With DFT-PBEsol, we obtain for Cd2GeSiO6 (R3) an incompressibility of 176 GPa.
Calculations on the (100) surface plane of Cu2 La1 Sn2 (No. 129) (6.8 Å slab) with DFT (LDA) yield a work function Φ of 4.27 eV.
With DFT-PBEsol, we obtain for Zr_Hf in C49 HfSi2 (x_Zr = 10%) a unit cell dimension a of 3.656 Å, a unit-cell edge length b of 14.40 Å, a c-axis length of 3.636 Å, an average distance from the dopant site to its 10 nearest neighbors of 2.775 Å and a ΔV_atom/V_atom of 0.258 %.
With DFT-r2SCAN, we obtain for Li2Ga (Cmcm) a D(E) averaged from about 0.4 eV below to about 0.4 eV above EF of 0.224 states/eV per atom.
Calculations on Sc2AsPO8 (I-4m2) with SevenNet-l3i5+D3(BJ) (machine-learned potential) yield an aggregate shear-wave velocity VS of 4.266 km/s and a Debye temperature from elastic wave velocities of 634.2 K.
With DFT-PBE, we obtain for Ho3 N4 Y1 (No. 221) a largest local magnetic moment (spin contribution) of 3.869 Bohr magnetons.
Calculations on 3R-MoSe2 with rev-vdW-DF2 yield a reciprocal of the direction-averaged inverse hole effective mass of 0.972 m0. When MoSe2 (phase not stated) is measured, the hole mass is 0.67 m_e (monolayer, spin-resolved, lighter of two spin-split valence bands).
Calculations on LuScGa2O6 (P-3m1) with MACE-MPA-0 (machine-learned potential) yield a heat of formation of -2.89 eV per atom.
Calculations on Ga1 In1 Sb2 (No. 156) with DFT-HSE06 yield a theoretical HOMO-LUMO gap of 0.180 eV.
Calculations on C16 Zr2Ni (I4/mcm) with DFT-r2SCAN yield a D(E) averaged from about 0.4 eV below to about 0.4 eV above EF of 1.068 states/eV per atom.
Calculations on S2 Ti1 (No. 164) with RPBE yield a D(E) averaged from about 0.2 eV below to about 0.2 eV above EF of 0.173 states/eV per atom and an average vF of 3.294 10⁵ m/s.
With DFT (LDA), we obtain for neutral V_Ni in Ni1 Si2 Ti1 (No. 123) (32 atoms/cell) a D(E) averaged from about 0.4 eV below to about 0.4 eV above EF of 0.460 states/eV per atom.
Calculations on Sn_Ga in a sheet of Ga1 S1 (1 of 18 replaced) with SevenNet-l3i5 (machine-learned potential) yield a substitution energy E_sub of 0.52 eV.
Calculations on Cd1 Cl4 Li2 (No. 227) with DFT-PBE yield a theoretical band-gap energy of 3.57 eV.
Calculations on a freestanding sheet of C1 Ge1 (No. 187) (thickness of 3 layers) with rSCAN yield an electron affinity χ of 3.43 eV.
With rev-vdW-DF2, we obtain for a freestanding sheet of Br1 I1 In2 (No. 38) (thickness of 3 layers) (remark: doubtful) a reciprocal of the direction-averaged inverse hole effective mass of 0.327 m0.
With DFT-PBEsol, we obtain for Al1 In1 Sb2 (No. 122) a heat of formation of -0.09 eV per atom.
With DFT (LDA), we obtain for the (001) surface of NaBH4 (P42/nmc) (14.5 Å film) an electron affinity χ of 0.94 eV.
With DFT-PBE, we obtain for the (10-10) surface plane of Hf1 N1 (No. 194) (8.2 Å slab) a mean nearest-neighbor separation of 2.220 Å, a slab thickness between the outermost nuclei of 6.842 Å and a shortest interatomic contact of 2.184 Å.
Calculations on Cr2 Fe1 S4 (No. 141) with DFT-PBEsol yield a D(E) averaged from about 0.4 eV below to about 0.4 eV above EF of 0.520 states/eV per atom, a spin polarization near the Fermi level of 77.69 % and a largest local magnetic moment (spin contribution) of 2.666 Bohr magnetons. As measured, Cr2 Fe1 S4 (Fd-3m) has an ordered moment of 3.69 μB (for Fe, 4 K, neutron powder diffraction).
With SevenNet-l3i5 (machine-learned potential), we obtain for Ge4 Se3 Sn2 Te3 (No. 8) a shear modulus (VRH average) of 13.47 GPa and a polycrystalline Young's modulus (Hill) of 35.33 GPa.
Calculations on the (100) surface plane of Ba1 Pt1 Si3 (No. 107) (8.8 Å slab) with SevenNet-l3i5 (machine-learned potential) yield a surface energy γ of 0.60 J m⁻².
Calculations on Se_N (next to 3 Hf and 3 Ti) in Hf1 N3 Ti2 (No. 164) (1 of 12 replaced) with LAK (remark: doubtful: it includes the strain energy of another functional's geometry) yield a substitution energy E_sub of 5.46 eV.
With PET-OMAD-S (machine-learned potential), we obtain for Ge2 Mo1 Si4 W2 (No. 42) a volume per atom of 13.9 Å3/atom.